DFT results

* cubic Y<sub>2</sub>O<sub>3</sub> in No. 206: MACE-MPA-0 (machine-learned potential) longitudinal speed of sound in a polycrystal 6.709 km/s, transverse speed of sound in a polycrystal 3.579 km/s, elastic Debye temperature 479.1 K; vs measured: longitudinal speed of sound = 6.66 km/s (cubic, polycrystal, 298 K, resonance), transverse speed of sound = 3.712 km/s (polycrystal, 99.7% dense, ultrasonic), Debye temperature = 460 K (approximate)
* Pd<sub>4</sub>In<sub>5</sub>Ga<sub>3</sub> in No. 215: MACE-MPA-0 (machine-learned potential) longitudinal speed of sound in a polycrystal 3.426 km/s, transverse speed of sound in a polycrystal 1.447 km/s, elastic Debye temperature 176.2 K
* CoCu in No. 129: DFT (PBEsol) longitudinal speed of sound in a polycrystal 5.598 km/s, transverse speed of sound in a polycrystal 2.873 km/s, elastic Debye temperature 432.6 K
* Ga4SbAs3 in P-43m, on the lattice of In4SbAs3: PET-MAD-S 1.6 (machine-learned potential) longitudinal speed of sound in a polycrystal 3.768 km/s, transverse speed of sound in a polycrystal 2.543 km/s, elastic Debye temperature 266.0 K